Calculated properties

Crystal & Space group & Case & measured & Method & Remark & Result \\
\hline
Pd2P & Fm-3m, cubic & - & - & HSEsol & - & computed band-gap energy 0.00 eV \\
Pb3Ge5 & Pmm2 & - & - & SCAN & - & computed band-gap energy 0.00 eV \\
GaAl2N2P & Cm, monoclinic & - & - & PET-MAD-S 1.6 (machine-learned potential) & - & Debye temperature from elastic constants 670.0 K \\
Y6AlSn & P4/mmm & - & - & r²SCAN & - & E_form -0.33 eV atom⁻¹ \\
IrPdO4 & Cmmm, orthorhombic & (001) plane strained biaxially by +2.25%, remaining dimensions unchanged & - & r²SCAN & - & average nearest-neighbor distance 1.976 Å; shortest center-to-vertex distance in the Pd coordination polyhedron 2.036 Å; d_max from Pd to its first coordination shell 2.067 Å \\
BaGa2Se2Te2 & Cccm, orthorhombic & - & - & GGA-PBEsol & doubtful: two programs disagree under PBEsol & direction-averaged hole mass mh (harmonic mean) 0.566 m_0 \\
WSSe & R3m & +1% biaxial strain in the (0001) plane & - & SevenNet-0+D3(BJ) (machine-learned potential) & - & lowest optical phonon frequency at Γ (imaginary shown as negative) 136.8 cm-1 \\
CuInSiS4 & I-4, tetragonal & (001) plane strained biaxially by +1%, remaining dimensions unchanged & - & r²SCAN & - & average nearest-neighbor distance 2.215 Å; shortest center-to-vertex distance in the Cu coordination polyhedron 2.314 Å; d_max from Cu to its first coordination shell 2.314 Å \\
BeCu2GeTe4 & I-42m, tetragonal & - & - & r²SCAN+SOC & - & N(E) within ~0.4 eV of EF 0.182 states/eV per atom \\
In3Al3Sb2As4 & P3m1, trigonal & P = 4 GPa & - & GGA-PBEsol & without LO-TO splitting & ω_max(Γ) 387 cm-1 \\
BaCaPtO3 & C2/m, monoclinic & - & - & r²SCAN & - & volume per atom 15.4 Å^3/atom \\
AgMnInTe3 & P1 & +3% biaxial strain in the (100) plane & - & WC & - & net magnetic moment μ 0.00 μB per atom \\
SrZn4Si3 & P4/mmm, tetragonal & - & - & GGA-PBEsol & - & C33 124.6 GPa; C44 50.60 GPa; VRH Poisson's ratio 0.294; polycrystalline longitudinal elastic wave velocity vl 4.987 km s⁻¹; shear sound speed (polycrystalline) 2.694 km s⁻¹; Debye temperature from elastic constants 343.6 K \\
ScTiNO2 & I212121, orthorhombic & - & - & MACE-MPA-0+D3(BJ) (machine-learned potential) & - & volume per atom 10.8 Å^3/atom \\
NiWSe4 & P2/c, monoclinic & - & - & BEEF-vdW & - & volume per atom 20.0 Å^3/atom \\
Na2TiTeO6 & R3 & -1.6% biaxial strain in the (0001) plane & - & GGA-PBEsol & - & lowest optical phonon frequency at Γ (imaginary shown as negative) 156.9 cm-1 \\
Ta2NbSnS8 & Pmm2, orthorhombic & - & - & rVV10 & - & computed band-gap energy 0.00 eV \\
VWNbC3 & Imm2 & - & - & PET-OMat-S (machine-learned potential) & - & G_Hill 169.6 GPa; Young's modulus (Voigt–Reuss–Hill average) 428.3 GPa; VRH Poisson's ratio 0.263; polycrystalline longitudinal elastic wave velocity vl 7.367 km s⁻¹; shear sound speed (polycrystalline) 4.180 km s⁻¹; Debye temperature from elastic constants 634.5 K \\
3R-niobium diselenide & - & biaxially strained by -0.5% in the (0001) plane & unstrained NbSe2 (R3m): volume 21.62 Å³/atom (diffraction) & rVV10 & - & volume per atom 22.6 Å^3/atom \\
LaCuGa2Al4 & P4/mmm, tetragonal & - & - & r²SCAN & - & volume per atom 18.5 Å^3/atom \\
NaInP2Se3S3 & P1, triclinic & - & - & LDA & - & direction-averaged hole mass mh (harmonic mean) 1.520 m_0 \\
LaSc2Zn & P4mm, tetragonal & - & - & HSE03+SOC & - & computed band-gap energy 0.00 eV \\
Hf2ZrCN2 & P3m1, trigonal & - & - & optB86b-vdW & - & N(E) within ~0.2 eV of EF 0.274 states/eV per atom \\
ordered Sn0.5Si0.5O2 & Cmmm, orthorhombic & +4.5% [001]/[010] shear strain & - & PET-OMat-S (machine-learned potential) & - & E_strain 4.682 meV per atom; shear stress 3.280 GPa \\